Simulation summary

FeNi<sub>4</sub>Co<sub>3</sub> (space group P2/m) by DFT (PBE) -> total magnetic moment per atom 1.3 μ_B/atom
WZrN<sub>2</sub> (space group Pmm2) by DFT-LDA -> D<sub>calc</sub> 11.74 g/cm³, average nearest-neighbor distance ⟨d<sub>NN</sub>⟩ 2.182 Å, a-axis lattice constant 2.857 Å, lattice constant b 2.929 Å, unit-cell edge length c 5.125 Å, mean bond length between the Zr site and its 6 nearest neighbours 2.263 Å
NbRu (space group P4/mmm) by DFT (PBEsol) -> single-crystal elastic constant C13 211.4 GPa, single-crystal elastic constant C33 341.4 GPa, single-crystal elastic constant C44 54.50 GPa, Poisson's ratio (Voigt–Reuss–Hill average) 0.395, longitudinal sound velocity v<sub>l</sub> (polycrystalline) 5.650 km/s, polycrystalline transverse sound velocity 2.357 km/s
hexagonal close-packed V by AM05 -> average volume per atom 13 A^3/atom [measured: V (Im-3m): volume = 13.82 Å³/atom (diffraction)]
SnRuSr<sub>2</sub>O<sub>6</sub> (space group I4/m), +0.8% uniaxial strain along [001] by DFT (PBEsol) -> near-Fermi-level density of states (DOS, window half-width ≈ 0.2 eV) 0.466 states/eV per atom, spin polarisation in the vicinity of the Fermi level -99.02 %, largest single-site spin moment (m<sub>max</sub>) 1.359 Bohr magnetons
ZnMnBr<sub>4</sub> (space group P2/m) by rev-vdW-DF2 -> average volume per atom 26 A^3/atom
wurtzite GaP (space group P63mc), +1.5% biaxial strain in the (0001) plane, other dimensions held by DFT (PBEsol) (remark: doubtful) -> average high-frequency dielectric constant 10.58, long-wavelength refractive index n<sub>∞</sub> averaged over polarisation directions 3.253 [measured: unstrained GaP (F-43m): electronic permittivity = 9.08, refractive index = 3.02]
8H-ZnS, -1% biaxial strain in the (10-10) plane by SevenNet-l3i5+D3(BJ) (machine-learned potential) -> average volume per atom 19 A^3/atom [measured: unstrained ZnS (8-layer polytype, P63mc): volume = 19.71 Å³/atom (diffraction)]